Within DFT (PBE), K2CuFeF6 [#123] is found to have a mean atomic volume of 14.6 Å³ per atom.
Within vdW-DF, TiSnS2Se2 [#12] is found to have a mean atomic volume of 26.2 Å³ per atom.
Within DFT (r2SCAN), MgZn3O4 [P3m1] (-1% biaxial strain in the (0001) plane) is found to have a mean atomic volume of 11.7 Å³ per atom.
GeCSi6 [R3] (-2% biaxial strain in the (0001) plane) was studied in GFN1-xTB (tight binding), where its mean atomic volume equals 17.3 Å³ per atom.
Within PBE+U, Li2MnZrF8 [#82] is found to have a mean atomic volume of 11.3 Å³ per atom.
Within DFT (LDA), TaNb3P4 [C2] (+2% uniaxial strain along [100]) is found to have a mean atomic volume of 15.5 Å³ per atom.
Within PET-OMat-S+D3(BJ) (machine-learned potential), Al3P2As [#31] is found to have a mean atomic volume of 21.0 Å³ per atom.
Within PET-OMAD-S (machine-learned potential), In2Ga3AlP6 [Cm] (-3% uniaxial strain along [010]) is found to have a mean atomic volume of 21.5 Å³ per atom.
Ga2PAs [#216] was studied in PET-MAD-S 1.6 (machine-learned potential), where its mean atomic volume equals 21.5 Å³ per atom.
BaZn2Sn2 [#129] ((001) in-plane biaxial strain of +2%) was studied in PET-OMat-S (machine-learned potential), where its mean atomic volume equals 27.0 Å³ per atom. Experimentally, unstrained BaZn2Sn2 (P4/nmm) has a volume of 24.92 Å³/atom (diffraction).
Within DFT (r2SCAN), Ba3HfZr2O9 [#123] is found to have a mean atomic volume of 14.7 Å³ per atom.
Within WC, L10 iron platinum is found to have a mean atomic volume of 13.6 Å³ per atom. Measurements on FePt (P4/mmm) find a volume of 13.80 Å³/atom (diffraction).
Fe2Pt3 [#166] was studied in SevenNet-0 (machine-learned potential), where its mean atomic volume equals 13.6 Å³ per atom.
Mg2ZnO3 [#164] (ε_[0001] = -1.2%, uniaxial) was studied in BLYP, where its mean atomic volume equals 10.1 Å³ per atom.
Within DFT (PBE), NbZr2O6 [#164] is found to have a mean atomic volume of 10.9 Å³ per atom.
Within DFT (PBEsol), ScAlTe2H2 [#25] is found to have a mean atomic volume of 16.8 Å³ per atom.
Ni4SiGe3 [#6] was studied in DFT (PBE), where its mean atomic volume equals 13.4 Å³ per atom.
W (wolfram) [#229] was studied in revPBE, where its mean atomic volume equals 16.3 Å³ per atom. When W (Im-3m) is measured, the volume is 15.85 Å³/atom (298 K, diffraction).
Within DFT (PBE), PdPt4Ni3 [#99] is found to have a mean atomic volume of 13.9 Å³ per atom.
Pb2ZrTiO6 (lead zirconate titanate 50/50) [#99] (ε_[100] = -1%, uniaxial) was studied in MACE-MPA-0 (machine-learned potential), where its mean atomic volume equals 14.8 Å³ per atom.
Within DFT (PBE), magnetite (triiron tetraoxide) is found to have a mean atomic volume of 10.5 Å³ per atom. Measurements on it find a volume of 10.56 Å³/atom (diffraction).
Within DFT (PBEsol), TiMoP [#31] is found to have a mean atomic volume of 14.0 Å³ per atom.
MgAl3 [#65] ((001) in-plane biaxial strain of -3%) was studied in MEAM (force field), where its mean atomic volume equals 17.7 Å³ per atom.
MnAsP4 [#33] was studied in DFT (PBE), where its mean atomic volume equals 15.9 Å³ per atom.
AlBNP [#187] was studied in PBE+D3(BJ), where its mean atomic volume equals 14.0 Å³ per atom.
Within PBE+D3(BJ), WSSe [#164] is found to have a mean atomic volume of 18.6 Å³ per atom.
Within DFT (PBE), Mg3SSeTe [#156] (ε_[11-20] = +0.5%, uniaxial) is found to have a mean atomic volume of 27.9 Å³ per atom.
In4PAsSb2 [#160] ((0001) in-plane biaxial strain of -1%) was studied in PET-MAD-S 1.6 (machine-learned potential), where its mean atomic volume equals 30.4 Å³ per atom.
Within DFT (PBE), B2 WMo is found to have a mean atomic volume of 16.0 Å³ per atom.
Within PET-OMat-S+D3(BJ) (machine-learned potential), ScSn2BiO6 [Imm2] (-1.5% biaxial strain in the (001) plane) is found to have a mean atomic volume of 14.7 Å³ per atom.
Within PET-MAD-S 1.6 (machine-learned potential), Cd2SSe [P3m1] is found to have a mean atomic volume of 27.0 Å³ per atom.
Within DFT (PBE), BaSrHf2S6 [P-6m2] is found to have a mean atomic volume of 25.1 Å³ per atom.